Computed values

| Crystal | Symmetry | System | Functional | Atomic volume [Å3/atom] | experimental value |
|---|---|---|---|---|---|
| monoclinic LiAlSbI₇ | #4 | - | r²SCAN+rVV10 | 39 | - |
| trigonal AsTeCl | #156 | - | r²SCAN+D4 | 27 | - |
| layered perovskite Cs₃Sb₂Br₉ | - | - | DFT (PBE) | 41 | volume = 37.80 Å³/atom (diffraction) |
| CeRuGa | C2/m | - | DFT (r2SCAN) | 20 | - |
| trigonal HfBe₄C₃ | #164 | - | r²SCAN+rVV10 | 9 | - |
| trigonal MnFe₂Ir₃ | #164 | - | DFT (r2SCAN) | 14 | - |
| tetragonal TlBiFeO₃Cl | #129 | - | r²SCAN+U+rVV10 | 17 | - |
| orthorhombic TiB₄ | #63 | - | DFT (PBE) | 8 | - |
| AgBe3BSe5 | P1 | - | HSEsol | 18 | - |
| orthorhombic HB₃O₄ | #24 | - | DFT (r2SCAN) | 22 | - |
| PaCo2Ga2 | I4/mmm | - | DFT (r2SCAN) | 16 | - |
| trigonal TlAu₃S₂ | #164 | - | DFT (r2SCAN) | 26 | - |
| monoclinic CuO | #15 | - | DFT (r2SCAN) | 10 | CuO (Cc): volume = 10.16 Å³/atom (diffraction) |
| cubic EuYB₂O₆ | #225 | - | DFT (r2SCAN) | 8 | - |
| Co5S4 | P-43m | - | DFT (r2SCAN) | 16 | - |
| monoclinic CaB₂O₄ | #5 | - | DFT (r2SCAN) | 9 | CaB2O4 (Pccn): volume = 10.35 Å³/atom (diffraction) |
| chalcopyrite AgAlS2 | I-42d | - | DFT (r2SCAN) | 21 | volume = 20.80 Å³/atom (diffraction) |
| Pb2ZnF6 | Fm-3m | - | DFT (r2SCAN) | 14 | - |
| BiSbBr2 | C2/m | - | vdW-DF-cx | 33 | - |
| trigonal LaGdO₃ | #156 | - | DFT (r2SCAN) | 15 | - |
| monoclinic BaSb₂O₄ | #15 | - | r²SCAN+rVV10 | 17 | - |
| monoclinic CsCoMnF₆ | #12 | - | r²SCAN+U | 16 | - |
| rhombohedral PbMgF₆ | #148 | - | r²SCAN+rVV10 | 13 | volume = 13.88 Å³/atom (diffraction) |
| tetragonal Cu₂VO₄ | #141 | no spin | DFT (r2SCAN) | 11 | - |
| monoclinic Nb₂CoRhB₂ | #11 | - | DFT (r2SCAN) | 12 | - |
| monoclinic CsHg₂Se₃ | #5 | - | r²SCAN+rVV10 | 33 | - |
| tetragonal BaAu₂(CN)₄ | #139 | - | DFT (r2SCAN) | 20 | - |
| rhombohedral Rh₄Pt₂Al₇ | #166 | - | DFT (r2SCAN) | 14 | - |
| orthorhombic BaHfF₆ | #67 | - | DFT (PBE) | 15 | - |
| monoclinic HBO₂ | #9 | - | DFT (r2SCAN) | 7 | HBO2 (P21/c): volume = 8.79 Å³/atom (183 K, diffraction) |
| rock salt-derived Mg₂NbN₃ | #12 | - | hybrid DFT (HSE06) | 10 | - |
| Co3Pt | Pm-3m | - | DFT (PBE) | 12 | - |